At the HSE06 level, CaZn₂Sb₂ (#38) shows a calculated band-gap energy of 0.00 eV. Experiment gives CaZn2Sb2 (P-3m1) a band gap of 0.26 eV (polycrystal, thermal gap from the Seebeck maximum). According to HSE06, Hf₂In (#11) has a calculated band-gap energy of 0.00 eV. According to HSE03+SOC, a (110) slab of TaPt₂ (#139) (7.2 Å thin film) has a calculated band-gap energy of 0.00 eV. According to HSE06, a (010)-oriented film of Nb₃Mo₂Ru (t_film ≈ 14 Å, surface ∥ parent {110}_cubic, outermost Ru → Pt) has a calculated band-gap energy of 0.00 eV. According to HSE06, BaRhTeO₆ (#149) has a calculated band-gap energy of 0.00 eV. At the HSE06 level, CoCu₂In₃ (#12) shows a calculated band-gap energy of 0.00 eV. According to HSE06, MnVSn2Se8 (P-1) (remark: not the ground state) has a calculated band-gap energy of 0.00 eV. At the PBEsol level, ordered CsFe₂Sb₁.₅P₀.₅ (#38) shows a calculated band-gap energy of 0.00 eV. At the PBEsol level, GaSi3Sn4Bi4 (Cm) shows a calculated band-gap energy of 0.00 eV. According to HSE06, Tl₂CdSiTe₄ (#121) has a calculated band-gap energy of 1.23 eV. At the HSE06+D3 level, an isolated sheet of Sn₂PtS₆ (#12) (layer number N = 1) shows a calculated band-gap energy of 2.46 eV. At the r²SCAN+D3(BJ) level, ordered Hf₃Zr₀.₅Ti₀.₅N (#225) shows a calculated band-gap energy of 0.00 eV. According to HSE06, a (001) slab of CaMgGe (#62) (16.6 Å thin film) has a calculated band-gap energy of 0.39 eV. According to OFR2, Ti3WO8 (P2) has a calculated band-gap energy of 0.00 eV. At the PBEsol level, a (112̄0) slab of ordered K₀.₅Na₀.₅CuTe (#164) (4.4 Å thin film) shows a calculated band-gap energy of 2.00 eV. According to LDA, a (112̄0) slab of ordered Sn₀.₂₅Ge₀.₇₅ (#160) (hydrogen-terminated film, 6.3 Å thick) has a calculated band-gap energy of 1.04 eV.